[rVV10] SiS2-type BeCl2, biaxially strained by +1.2% in the (001) plane: average volume per atom = 22 A^3/atom; vs experiment: unstrained BeCl2 (Ibam): volume = 22.58 Å³/atom (diffraction)
[GLLB-SC] MoSeTe (P63mc, hexagonal): calculated energy gap = 1.1 eV
[DFT-LDA] TaMnCoAl (F-43m, cubic): ΔEf = -0.4 eV atom⁻¹
[DFT (PBEsol)] RuCu (P-6m2, hexagonal): average volume per atom = 13 A^3/atom
[SevenNet-l3i5 (machine-learned potential)] beta-tin Ge (I41/amd): average volume per atom = 19 A^3/atom; vs experiment: Ge (Fd-3m): volume = 22.63 Å³/atom (298 K, diffraction)
[revPBE+D3(BJ)] hexagonal GaN: bulk modulus = 181 GPa; vs experiment: bulk modulus = 210 GPa (hexagonal, Voigt average of measured single-crystal stiffnesses)
[DFT (PBE)] ordered In0.6Ga0.2Al0.2Sb (Cm, monoclinic): wavenumber of the lowest-lying optical phonon at the Brillouin zone centre (negative if imaginary) = 36.64 cm⁻¹
[DFT (PBE)] Cu2GePBi (P4mm, tetragonal): average volume per atom = 21 A^3/atom
[PBE0] SiSSe (P3m1, trigonal): calculated minimum direct band gap = 2.985 eV
[DFT (PBEsol)] SbNbO4 (Pnna) (remark: without LO-TO splitting): highest optical phonon frequency at Γ = 891 cm⁻¹
[DFT (PBE)] nordenskiöldine (CaB2SnO6): unit cell dimension a = 4.919 Å, unit-cell parameter c = 16.35 Å, D_calc = 4.019 g cm⁻³, ⟨dNN⟩ = 1.559 Å; vs experiment: a = 4.85 Å (nordenskioldine), density = 4.189 g/cm³ (nordenskiöldine, X-ray density from cell)
[HSE06 hybrid DFT] SnO, 2D sheet, biaxially strained in plane by +0.5%: calculated minimum direct band gap = 3.790 eV